LuRu [No. 221] by PET-OMAD-S (machine-learned potential) → volume 18 Å³/atom; vs experiment: volume 18.45 Å³/atom (diffraction)
Ag3Sb [No. 164] by DFT (PBEsol) → density of states within about 0.2 eV of the Fermi level 0.311 states/eV per atom, Drude plasma energy (mean over directions) 8.051 eV, Drude plasma energy (in the basal plane) 8.456 eV, Drude plasma energy (along c) 7.172 eV, resistivity times mean free path, ρλ (mean over directions) 9.638 10⁻¹⁶ Ω m², resistivity times mean free path, ρλ (in the basal plane) 8.843 10⁻¹⁶ Ω m²
hexagonal ZnS, +0.75% equibiaxial strain in (0001) by PET-OMat-S (machine-learned potential) → lowest optical phonon at the zone centre (negative if imaginary) 77.26 cm⁻¹
rutile SnO2 [No. 136], -2% equibiaxial strain in (001) by DFT (PBEsol) → elastic constant C33 408.9 GPa, elastic constant C44 97.80 GPa, energy relative to the unstrained cell 9.608 meV/atom, mean in-plane stress, positive in tension -6.123 GPa, Poisson's ratio (Hill average) 0.321; vs experiment: unstrained SnO2 (P42/mnm): C44 103.1 GPa (single crystal, 300 K), Poisson's ratio 0.29 (single crystal, Voigt-Reuss-Hill average of ultrasonic elastic constants); unstrained SnO2 (cassiterite (rutile structure), P42/mnm): C33 449.6 GPa (298 K)
LaAl2Sb2 [No. 164] by DFT (PBEsol) → volume 26 Å³/atom
HgCdS2 [No. 156] by Stillinger-Weber (force field) → volume 25 Å³/atom
rock-salt CaO by revPBE+D3(BJ) → computed band gap 3.8 eV; vs experiment: band gap 7.0 eV (NaCl type, approximate value)
omega-phase Ti, -1% equibiaxial strain in (0001) by GFN1-xTB (tight binding) → volume 18 Å³/atom; vs experiment: unstrained Ti (P63/mmc): volume 17.66 Å³/atom (diffraction)
SrGa4 [No. 69] by DFT (PBEsol) → density of states within about 0.4 eV of the Fermi level 0.237 states/eV per atom
Ga2AlAs2Sb [No. 119] by DFT (PBE) → volume 26 Å³/atom
zinc-blende InP [F-43m] by DFT (PBEsol) → mean electron mass 0.04 m_e; vs experiment: electron mass 0.077 m_e (at Γ)
B2 AuZn, -0.5% strain applied along the [111] axis by PBE+D3 → volume 16 Å³/atom; vs experiment: unstrained AuZn (Pm-3m): volume 16.23 Å³/atom (diffraction)